When CaYSbTe (space group P4/mmm) is calculated with r2SCAN, the shear modulus of elasticity is 34 GPa and the E-modulus is 84 GPa.
When Bi3ScO6 (space group R-3) is calculated with r2SCAN, the volume is 16.1 Å^3/atom.
We ran r2SCAN on LiBiW2O8 (space group P2/c) and found that its calculated band-gap energy is 2.60 eV.
We ran r2SCAN+rVV10 on KCuSc2Se4 (space group Cmcm) and found that its total magnetic moment per atom is 0.00 μB per atom.
When ikunolite (Bi4S3) (space group R-3m) is calculated with RPBE (remark: on (0001)), the electrochemical double layer capacitance per unit area at the RPBE level is 10.6 μF/cm² and the zero-charge potential calculated with the RPBE functional is -0.44 V.
We ran r2SCAN on Rb2SrTaO3F3 (space group R3m) and found that its bulk modulus B is 69 GPa.
When TaNi12Si3 (space group Im-3m) is calculated with PBEsol, the E_form is -0.47 eV/atom.
We ran the study of adsorption in HSE06+D4 (starting from r2SCAN's structures) on a (001)-oriented SrCu2O4 surface (space group I41/amd) (slab: large) and found that its ΔE_ads(OH) at the HSE06-D4 level is 2.14 eV.
When Ca4Bi6O13 (space group Amm2) is calculated with a calculation of effective masses (r2SCAN on HSE06's structure, without spin-orbit coupling) (remark: or more), the electron effective mass in the heaviest direction is 50 m0.
When MgTi2CON (space group P4/nmm) is calculated with r2SCAN, the ρ is 4.62 g/cm3, the cohesion energy is 6.34 eV/atom and the DOS at EF is 0.154 per eV per atom.
We ran r2SCAN+rVV10 on Zr2O2SeS (space group P4/nmm) and found that its ΔE vs. competing phases is 12 meV/atom.
We ran r2SCAN+rVV10 on the (010) surface of Na2Si4O9 (space group Ccc2) and found that its ionization potential (semilocal DFT) is 5.82 eV and its electron affinity (semilocal DFT) is 0.52 eV.
When Sc5Zr2Ta3Os10 (space group I4/mmm) is calculated with r2SCAN, the bulk modulus B is 228 GPa.
When PrRhTe (space group F-43m) is calculated with r2SCANh, the E_form is -1.33 eV/atom.
When Ta6Au2C3 (space group R-3m) is calculated with r2SCAN, the ρ is 15.78 g/cm3, the ΔE vs. competing phases is 27 meV/atom, the cohesion energy is 7.54 eV/atom and the DOS at EF is 0.42 per eV per atom.
We ran r2SCAN+rVV10 on a (001)-oriented AlZr2Te2 surface (space group I4/mmm) and found that its surface energy γ is 0.29 J/m².
When NaLiZn4Ta4F30 (space group P2/c) is calculated with r2SCAN, the volume is 14.2 Å^3/atom.
When Zr2N2Te (space group P42/nmc) is calculated with r2SCAN, the E_form is -1.65 eV/atom.
When Ag2FeS3 (space group Cc) is calculated with r2SCAN, the volume is 21.4 Å^3/atom.
When a (101)-oriented BaSr3Ga2Nb2O12 surface (space group P42/mcm) is calculated with r2SCAN, the surface energy γ is 1.35 J/m².
Experimentally, CdVO3 (Pnma) has a volume of 13.39 Å³/atom (diffraction). When CdVO3 (space group P21/c) is calculated with r2SCAN+U, the volume is 10.6 Å^3/atom.
We ran r2SCAN on MnTi2N3 (space group I4/mmm) and found that its shear modulus of elasticity is 160 GPa and its E-modulus is 393 GPa.
When Zn2PI (space group I-42d) is calculated with HSE06, the calculated band-gap energy is 2.74 eV.
In the lab, Fe2CoGe (F-43m) shows a saturation moment per atom of 1.25 μB (polycrystal, 5 K, SQUID magnetometry at 5 T). We ran r2SCAN on inverse Heusler Fe2CoGe and found that its largest atomic magnetic moment is 2.84 μB, its μ0M is 1.49 T, its magnitude of the spin polarization at the Fermi level is 40 % and its lowest energy among non-FM spin configurations, referenced to FM is 100 meV per magnetic atom.